Computed values

r2SCAN+rVV10 predicts that CaTiN2 (Pmmn) has a formation energy of -1.7 eV/atom.
DFT-PBEsol gives tetragonal Mg₅Pt₃ (I4/mcm) a formation energy of -0.7 eV/atom.
DFT-HSE06 predicts that rhombohedral K₃Na₃AsP₂H₃ (R3) has a formation energy of -0.4 eV/atom.
r2SCAN+D3(BJ)-ATM predicts that tetragonal Ti₄RhPd (P4/mmm) has a formation energy of -0.6 eV/atom.
DFT-r2SCAN gives ScCoFeGe2 (I-4m2) a formation energy of -0.3 eV/atom.
DFT-r2SCAN predicts that tetragonal Ti₃Ru₄Al (I4/mmm) has a formation energy of -0.9 eV/atom.
DFT-PBEsol predicts that orthorhombic AgInS₂ has a formation energy of -0.4 eV/atom.
DFT (LDA) predicts that monoclinic ReMo₂WB₈ (Pm) (remark: doubtful: it includes the strain energy of another functional's geometry) has a formation energy of -0.4 eV/atom.
PET-OMat-S (machine-learned potential) gives triclinic LaPd₈In₂ (P1̄) a formation energy of -0.5 eV/atom.
DFT-HSE06 predicts that ScPdAuZn (F-43m) (remark: doubtful: it includes the strain energy of another functional's geometry) has a formation energy of -0.8 eV/atom.
DFT-PBEsol predicts that monoclinic MnW₃B₈ (Pm) has a formation energy of -0.4 eV/atom.
DFT-r2SCAN predicts that a freestanding sheet of monoclinic TaGaOCl₄ (C2) (1L) (remark: doubtful: it includes the strain energy of another functional's geometry) has a formation energy of -1.7 eV/atom.
BLYP predicts that cubic HfRu₂Ge (Fm3̄m) (remark: doubtful: it includes the strain energy of another functional's geometry) has a formation energy of -0.5 eV/atom.
DFT-PBEsol gives tetragonal Tl₄InBr₅ (I4/m) a formation energy of -0.8 eV/atom.
DFT-PBEsol gives Cu2SiS3 (Imm2) a formation energy of -0.5 eV/atom.
r2SCAN+rVV10+SOC predicts that tetragonal Hf₂WSi₂ (P4/mbm) (remark: doubtful: it includes the strain energy of another functional's geometry) has a formation energy of -0.8 eV/atom.
DFT-r2SCAN gives monoclinic InAl₂Ga₃PAs₅ (Cm) a formation energy of -0.5 eV/atom.
DFT (LDA) predicts that Nb2Mo (I4/mmm) (remark: doubtful: it includes the strain energy of another functional's geometry) has a formation energy of -0.1 eV/atom.
PET-MAD-S 1.6 (machine-learned potential) predicts that SrRhAuGa2 (P4/nmm) has a formation energy of -0.7 eV/atom.
DFT-r2SCAN gives tetragonal YTi₂Al₄ (I4/mmm) a formation energy of -0.5 eV/atom.
DFT-r2SCAN predicts that monoclinic Cu₂GeSe₃ (Cc) has a formation energy of -0.3 eV/atom. In experiments on Cu2GeSe3 (Cc), the formation enthalpy is -173.9 kJ/mol (powder, 298 K, EMF with a solid Cu+ electrolyte).
PET-MAD-S 1.6 (machine-learned potential) predicts that tetragonal HfPtPdCu (I4̄m2) has a formation energy of -0.8 eV/atom.
SG4 gives Sc4ZrAg (P4/mmm) (remark: doubtful: it includes the strain energy of another functional's geometry) a formation energy of 0.0 eV/atom.
DFT-HSE06 predicts that NbV4Pt5 (P4/mmm) (remark: doubtful: it includes the strain energy of another functional's geometry) has a formation energy of -0.7 eV/atom.